Computed values

We ran DFT-LDA on Al2InScO6 (space group R32) (ordered, space group R32, 100% unlike pairs) and found that its calculated band gap is 3.42 eV.
In the lab, MoP (P-6m2) shows a band gap of 0 eV (a metal, no gap). When hexagonal MoP is calculated with optB88-vdW, the calculated band gap is 0.00 eV.
We ran DFT (PBEsol) on Ta2AgLiO6 (space group R32) and found that its calculated band gap is 1.91 eV.
Experimentally, unstrained Si (diamond cubic, Fd-3m) has a band gap of 1.12 eV (300 K, absorptance spectroscopy with Tauc analysis). When R8 Si (+2% equibiaxial strain in (0001)) is calculated with HSE03, the calculated band gap is 0.30 eV.
When HfSi2O6 (space group C222) (uniaxial strain ∥ [010]: +2%) is calculated with HSE06@PBE, the calculated band gap is 6.59 eV.
As measured, SiO2 (α-quartz, P3121) at ambient pressure has a band gap of 8.9 eV. We ran PBE0@PBE on SiO2 (space group P41212) (4 GPa) and found that its calculated band gap is 8.63 eV.
We ran GW (G0W0@PBE) on antifluorite Rb2S and found that its calculated band gap is 3.66 eV.
When Ni3RuGe2Si2 (space group Pm) is calculated with TPSS, the calculated band gap is 0.00 eV.
We ran HSEsol on KGdIr2S6 (space group P4/mmm) and found that its calculated band gap is 0.00 eV.
In the lab, Al0.5In0.5N (alloy, wurtzite, P63mc) shows an optical gap of 2.56 eV (film, sputtered on sapphire, degenerate n-type 10^20-10^21 cm-3, Burstein-Moss shifted). We ran DFT (PBE) on AlInN2 (space group P3m1) and found that its calculated band gap is 0.33 eV.
We ran DFT (PBE) on AuC6 (space group P6/mmm) (3 GPa) (remark: doubtful: it relaxed to a cell whose proportions differ from the given one's by over 8%) and found that its calculated band gap is 0.00 eV.
We ran HSE06 hybrid DFT on CrTi3HfN5 (space group I4mm) and found that its calculated band gap is 0.00 eV.
In experiments on unstrained AlLi (NaTl type, Fd-3m), the band gap is 0 eV (metallic, no gap). When B32 AlLi (uniaxial strain ∥ [001]: +2%) is calculated with DFT (PBE), the calculated band gap is 0.00 eV.
We ran WC on In5AlAs4P2 (space group Pmm2) (remark: doubtful: the gap is so narrow that the bands may be crossed or inverted) and found that its calculated band gap is 0.11 eV.
When double perovskite MoZnBa2O6 is calculated with DFT (PBE), the calculated band gap is 2.24 eV.
We ran vdW-DF on WNb2TaC2 (space group P3m1) and found that its calculated band gap is 0.00 eV.